First-principles data

When Nb2Mo2N3 (space group R-3m, rhombohedral) (no spin) is calculated with r²SCAN, the shear modulus G is 163 GPa and the tensile modulus is 419 GPa. We ran r²SCAN on ε-Au3In and found that its shear modulus G is 19 GPa and its tensile modulus is 53 GPa. When Cr5CoB4 (space group P4/m, tetragonal) (no spin) is calculated with GGA-PBE, the shear modulus G is 189 GPa and the tensile modulus is 469 GPa. We ran r²SCAN on AuInGa (space group P4/nmm) and found that its shear modulus G is 23 GPa and its tensile modulus is 62 GPa. We ran r2SCAN+rVV10 on AgCuS (space group Cmcm) and found that its shear modulus G is 17 GPa and its tensile modulus is 47 GPa. We ran r²SCAN on Gd2Th3C (space group R-3m, rhombohedral) and found that its shear modulus G is 22.6 GPa and its tensile modulus is 58 GPa. We ran r²SCAN on LiWS2 (space group F-43m) and found that its shear modulus G is 65.6 GPa and its tensile modulus is 162 GPa. When ThGeF8 (space group Cm, monoclinic) is calculated with r2SCAN+rVV10, the shear modulus G is 17 GPa and the tensile modulus is 44 GPa. We ran GGA-PBE on ScCo2 (space group Fd-3m, cubic) and found that its shear modulus G is 49.3 GPa and its tensile modulus is 133 GPa. When Cu2GaSe2I (space group Cmc2_1, orthorhombic) is calculated with r2SCAN+rVV10, the shear modulus G is 20.6 GPa and the tensile modulus is 54.1 GPa. We ran r2SCAN+rVV10 on MgAgSb (space group F-43m) and found that its shear modulus G is 22 GPa and its tensile modulus is 59 GPa. Experiment gives MgAgSb (I-4c2) a Young's modulus of 55 GPa (polycrystal, nanostructure, indentation). We ran r²SCAN on PtZnPb (space group Pnma, orthorhombic) and found that its shear modulus G is 23 GPa and its tensile modulus is 64 GPa.